HfTaC$_{2}$ (P2/m) by r²SCAN -> density of electronic states g(E) within roughly 0.4 eV on either side of the Fermi level 0.241 states/eV per atom
trizinc diantimonide (P4$_{2}$/nmc) by GGA-PBEsol -> density of electronic states g(E) within roughly 0.4 eV on either side of the Fermi level 0.145 states/eV per atom
In$_{2}$Al$_{4}$As$_{4}$BiP (P3m1), pressurized to 4.5 GPa by r²SCAN -> density of electronic states g(E) within roughly 0.4 eV on either side of the Fermi level 0.118 states/eV per atom
lithium vanadium disulfide (C2/m) by DFT-LDA -> density of electronic states g(E) within roughly 0.4 eV on either side of the Fermi level 0.567 states/eV per atom, highest spin moment of any atom 0.876 μB
C14 Laves phase TiFe$_{2}$ (P6$_{3}$/mmc) by DFT-LDA -> density of electronic states g(E) within roughly 0.4 eV on either side of the Fermi level 1.464 states/eV per atom, spin polarization near E$_{F}$ -8.84 %, highest spin moment of any atom 0.914 μB [experiment: ordered moment 1.4 μB (for Fe, the largest, on the 6h site, at 4 K)]
TaNb$_{2}$N$_{3}$ (Pmn2$_{1}$) by revTPSS -> density of electronic states g(E) within roughly 0.4 eV on either side of the Fermi level 0.096 states/eV per atom
ZrGe2SiS8 (Imm2), at 4 GPa by DFT-LDA -> density of electronic states g(E) within roughly 0.4 eV on either side of the Fermi level 0.289 states/eV per atom
Hf$_{2}$RuVO$_{8}$ (Cmm2) by GGA-PBE (remark: doubtful: the average over energy may be far from the value at the Fermi level itself, and can even change the other way) -> density of electronic states g(E) within roughly 0.4 eV on either side of the Fermi level 0.355 states/eV per atom, spin polarization near E$_{F}$ -50.32 %
Pt4S3Se2Te3 (P3m1) by r²SCAN -> density of electronic states g(E) within roughly 0.4 eV on either side of the Fermi level 0.522 states/eV per atom
NbWS4 (P21/c), at 5 GPa by GGA-PBE -> density of electronic states g(E) within roughly 0.4 eV on either side of the Fermi level 0.975 states/eV per atom
Fe6Co2PtNi3 (Pm) by GGA-PBE -> density of electronic states g(E) within roughly 0.4 eV on either side of the Fermi level 0.947 states/eV per atom, spin polarization near E$_{F}$ -47.15 %, highest spin moment of any atom 2.706 μB
Ru$_{5}$Rh (P$\bar{3}$m1) by revPBE -> density of electronic states g(E) within roughly 0.4 eV on either side of the Fermi level 0.944 states/eV per atom
SrHfZn$_{6}$Ge$_{3}$ (P$\bar{6}$), biaxial ε$_{∥}$ = +0.8%, (0001) plane by GGA-PBE -> density of electronic states g(E) within roughly 0.4 eV on either side of the Fermi level 0.252 states/eV per atom
Ni$_{2}$AlO$_{4}$ (Fd$\bar{3}$m) by MS2 -> density of electronic states g(E) within roughly 0.4 eV on either side of the Fermi level 0.413 states/eV per atom, spin polarization near E$_{F}$ 99.77 %, highest spin moment of any atom 1.339 μB
HfV$_{4}$S$_{5}$Se$_{5}$ (P3m1), pressurized to 1 GPa by vdW-DF-cx -> density of electronic states g(E) within roughly 0.4 eV on either side of the Fermi level 0.617 states/eV per atom, spin polarization near E$_{F}$ 18.39 %, highest spin moment of any atom 0.819 μB
CrNbS$_{2}$O$_{10}$ (P4) by r²SCAN (remark: doubtful: the cells may be in different spin or electronic states, so their differences needn't come from the stated change) -> density of electronic states g(E) within roughly 0.4 eV on either side of the Fermi level 0.212 states/eV per atom, spin polarization near E$_{F}$ 36.11 %, highest spin moment of any atom 2.502 μB